r²SCAN+rVV10 gives Fr2NiH4 (I4/mmm, #139) a volume of 23.4 Å³ per atom.

DFT-PBEsol predicts that TiWAl6 (C2/m, #12) (uniaxial [100] strain of +1%) has a volume of 15.2 Å³ per atom.

DFT-PBEsol gives B2Al5P7 (R3m, #160) (external pressure of 2 GPa) a volume of 17.6 Å³ per atom.

DFT-PBEsol predicts that α-WB (I4_1/amd, #141) has a volume of 10.3 Å³ per atom. In the lab, WB (I41/amd) shows a volume of 10.27 Å³/atom (diffraction).

DFT-HSE06 gives Pb3O4 (Pbam, #55) (external pressure of 3 GPa) a volume of 16.2 Å³ per atom. Experiment gives Pb3O4 (P42/mbc) at ambient pressure a volume of 18.20 Å³/atom (293 K, diffraction).

DFT-r2SCAN predicts that PdInF6 (P2/c) has a volume of 13.8 Å³ per atom.

rVV10 gives CO2 (P4_2/mnm, #136) (remark: doubtful: two programs disagree under rVV10) a volume of 14.0 Å³ per atom. In experiments on CO2 (Pa-3), the volume is 14.82 Å³/atom (150 K, diffraction).

r²SCAN+SOC gives Y2CuZn4Ga3 (P-4m2, #115) ((100) biaxial strain, ε = +1%) a volume of 17.8 Å³ per atom.

SG4 gives Ta3NbMo2 (I4/mmm, #139) a volume of 16.8 Å³ per atom.

EAM (force field) predicts that CoPt2Cu2 (P-3m1) has a volume of 12.6 Å³ per atom.

DFT-HSE06 predicts that CaPb2Te3 (C2/m, #12) has a volume of 34.1 Å³ per atom.

DFT-PBEsol gives Hf2NbC2N (Imm2, #44) a volume of 11.6 Å³ per atom.

DFT-PBEsol gives PdP2 (Pa-3, #205) a volume of 15.4 Å³ per atom.

DFT-PBEsol predicts that Al4SiC4 (P6_3mc, #186) ((0001) biaxial strain, ε = -3%) has a volume of 10.7 Å³ per atom. As measured, unstrained Al4SiC4 (P63mc) has a volume of 11.20 Å³/atom (298 K, diffraction).

DFT-PBEsol gives CaIn2Sb (P4/mmm, #123) a volume of 25.7 Å³ per atom.

PET-OMat-S (machine-learned potential) predicts that TiRh4Al5 (P4/mmm, #123) ((001) biaxial strain, ε = -1.5%) has a volume of 13.9 Å³ per atom.

PET-OMAD-S (machine-learned potential) gives D022 NbAl3 a volume of 15.7 Å³ per atom.

DFT-PBEsol gives AgC5N6H3 (P2_1/c, #14) (uniaxial [001] strain of +1.2%) (remark: doubtful: the cell isn't fully relaxed) a volume of 10.8 Å³ per atom. As measured, unstrained AgC5N6H3 (P21/c) has a volume of 10.72 Å³/atom (273 K, diffraction).

PET-OMat-S (machine-learned potential) gives Na2ZnSnTe4 (I-4, #82) a volume of 37.3 Å³ per atom.

DFT-PBEsol gives TiVO4 (Pmn2_1, #31) a volume of 10.9 Å³ per atom.

MACE-MPA-0+D3(BJ) (machine-learned potential) predicts that MgHgSe2 (C2/c, #15) has a volume of 24.5 Å³ per atom.

SevenNet-l3i5 (machine-learned potential) gives delafossite AgAlO2 (R-3m, #166) (uniaxial [11-20] strain of +0.75%) a volume of 11.5 Å³ per atom. In experiments on unstrained AgAlO2 (P63/mmc), the volume is 11.09 Å³/atom (diffraction).

DFT-r2SCAN predicts that SbGa3N2P2 (P3m1, #156) has a volume of 16.6 Å³ per atom.

DFT-PBEsol gives HfCoGa2 (Cmcm, #63) ((100) biaxial strain, ε = -1%) a volume of 14.5 Å³ per atom. When unstrained HfCoGa2 (I4mm) is measured, the volume is 15.17 Å³/atom (diffraction).